| compound | space group | case | theory | volume [Å3/atom] | experiment |
|---|---|---|---|---|---|
| ZnSnP2 | Fdd2 | I-42d order | LDA | 21.8 | - |
| ordered Sn0.25Si0.75 | P3m1, #156 | pressurized to 1 GPa | PBEsol | 23.0 | - |
| Ni2Ga3 | P-3m1, #164 | - | PBEsol | 13.5 | volume = 13.89 Å³/atom (diffraction) |
| KBe2BO3F2 | R-3c, #167 | uniaxially strained by -1.2% along [0001] | PBEsol | 11.7 | unstrained KBe2BO3F2 (R-3c): volume = 11.75 Å³/atom (291 K, diffraction) |
| NaCl-type AgF | - | - | PBE+D3(BJ) | 15.3 | volume = 14.89 Å³/atom (diffraction) |
| Zr2CIn MAX phase | - | - | MACE-MPA-0 (machine-learned potential) | 18.4 | - |
| ordered MoS1.5Se0.5 | Pmn21, #31 | (010)-plane biaxial strain: -3% | PET-MAD-S 1.6+D3(BJ) (machine-learned potential) | 17.7 | - |
| diamond-cubic Ge | Fd-3m, #227 | - | Tersoff (force field) | 22.6 | volume = 22.63 Å³/atom (298 K, diffraction) |
| Cd6SSe5 | C2/m | - | PBE | 23.2 | - |
| Ti2S3Se | P3m1 | - | PBE+D3(BJ) | 19.0 | - |
| SrAl2ZrO6 | P4/mmm | - | rigid-ion Morse (force field) | 10.2 | - |
| BiSb3Te6 | R3m | -1% biaxial strain in the (0001) plane | PBE+D3(BJ) | 31.7 | - |